TiFe$_3$Al$_2$ (space group P4/mmm, tetragonal), -1.2% biaxial strain in the (001) plane by MS2 -> cell volume per atom 12 A^3/atom
Ta$_2$MoSe$_4$Te$_2$ (space group P3m1, trigonal), +4.5% biaxial strain in the (0001) plane by r²SCAN+rVV10 -> cell volume per atom 26 A^3/atom
TaNbN2 (space group Imm2) by PBEsol -> cell volume per atom 11 A^3/atom
Ca$_2$YS$_3$ (space group P-3m1, trigonal) by PBEsol -> cell volume per atom 21 A^3/atom
V (vanadium) (space group Im-3m, cubic) by TM -> cell volume per atom 13 A^3/atom [experiment: volume 13.85 Å³/atom (diffraction)]
Ag$_2$TeCl$_6$ (space group R-3, rhombohedral), +1% biaxial strain in the (11-20) plane by PET-OMAD-S+D3(BJ) (machine-learned potential) -> cell volume per atom 24 A^3/atom
KAgCdS2 (space group P2/c) by PBEsol -> cell volume per atom 25 A^3/atom
ordered GaP$_{0.5}$As$_{0.5}$ (space group Cm, monoclinic), +2% biaxial strain in the (010) plane by GFN1-xTB (tight binding) -> cell volume per atom 24 A^3/atom
VWMoPd (space group I4mm, tetragonal) by PBEsol -> cell volume per atom 15 A^3/atom
LaB4C4 (space group P-6m2), +2.4% biaxial strain in the (0001) plane by MS2 -> cell volume per atom 13 A^3/atom
AlIn2Se3 (space group P1), +3.6% uniaxial strain along [010] by r²SCAN+D3(BJ) -> cell volume per atom 28 A^3/atom
USb (uranium antimonide) (space group P6$_3$/mmc, hexagonal), started as wurtzite by HSE06 -> cell volume per atom 40 A^3/atom [experiment: USb (Fm-3m): volume 29.45 Å³/atom (diffraction)]
Pd$_2$B (space group I4/mcm, tetragonal) by HSE06 -> cell volume per atom 12 A^3/atom [experiment: Pd2B (Pnnm): volume 12.47 Å³/atom (diffraction)]
MoPd$_8$ (space group I4/mmm, tetragonal), +1.5% biaxial strain in the (001) plane by MACE-MPA-0 (machine-learned potential) -> cell volume per atom 16 A^3/atom
Al$_5$GaN$_5$As (space group P1, triclinic), +1.2% biaxial strain in the (001) plane by PET-MAD-S 1.6 (machine-learned potential) -> cell volume per atom 12 A^3/atom
Rb6O2ClBr (space group Cmmm) by WC -> cell volume per atom 31 A^3/atom
Ti$_2$TaMoC$_3$ (space group P-1, triclinic), +0.5% biaxial strain in the (010) plane by r²SCAN -> cell volume per atom 12 A^3/atom
Y2Cr2CSi2 (space group C2/m) by PBEsol -> cell volume per atom 16 A^3/atom
ordered Cd$_{0.125}$Mg$_{0.875}$S$_{0.75}$Se$_{0.25}$ (space group P3m1, trigonal), +1% biaxial strain in the (0001) plane by HSE06 -> cell volume per atom 24 A^3/atom
Y2AlSi (space group Amm2) by PBEsol -> cell volume per atom 23 A^3/atom
ordered TiFeRhGa$_{0.5}$Al$_{0.5}$ (space group P-4m2, tetragonal) by PBEsol -> cell volume per atom 13 A^3/atom
RuNi$_5$Si$_6$ (space group Pmm2, orthorhombic) by PBEsol -> cell volume per atom 12 A^3/atom
C$_{28}$H$_{30}$O$_2$S$_2$ (space group P-1, triclinic), at 1 GPa by rVV10 -> cell volume per atom 9 A^3/atom [experiment: C28H30O2S2 (P-1) at ambient pressure: volume 9.95 Å³/atom (293 K, diffraction)]
TiAgF$_6$ (space group Fm-3m, cubic) by r²SCAN-L -> cell volume per atom 17 A^3/atom [experiment: TiAgF6 (P-1): volume 14.10 Å³/atom (diffraction)]